At the r²SCAN+D3(BJ) level, C16H11N3 (P-1, triclinic) (pressurized to 2 GPa) shows a volume of 8.5 Å³/atom. In experiments on C16H11N3 (P-1) at ambient pressure, the volume is 9.89 Å³/atom (293 K, diffraction).

At the DFT-PBEsol level, Pd4In3 (I4/mmm, tetragonal) shows a volume of 17.3 Å³/atom.

According to DFT-PBEsol, AgAu5P (P4/mmm, tetragonal) (with the lattice vectors of MgAu5P) has a bulk modulus of 138 GPa.

At the SevenNet-0 (machine-learned potential) level, LaYNi4Ga2 (P-6m2, hexagonal) shows a lowest optical phonon at the zone centre (negative if imaginary) of 52.64 cm⁻¹.

At the DFT (LDA) level, double perovskite Ba2NiOsO6 shows a density of states within about 0.2 eV of the Fermi level of 0.688 states/eV per atom, a spin polarisation near the Fermi level of 45.70 % and a largest spin moment on one atom of 1.506 μB. As measured, Ba2NiOsO6 (Fm-3m) has an ordered moment of 2.13 μB (for Ni, 5 K, neutron powder diffraction in 45 kOe).

According to MACE-MPA-0 (machine-learned potential), Ti4NbCo5 (P4/mmm, tetragonal) (pressurized to 12 GPa) has a volume of 12.6 Å³/atom.

According to SOGGA, Pb3SnS2Se2 (Pmm2, orthorhombic) (under uniaxial strain of +1.5% in the [100] direction, other dimensions fixed) has an energy relative to the unstrained cell of 1.648 meV/atom and a uniaxial stress, positive in tension of 1.387 GPa.

At the MACE-MPA-0 (machine-learned potential) level, La4Pd3Rh (P-1, triclinic) (+2% biaxial strain parallel to (001)) shows a volume of 26.0 Å³/atom.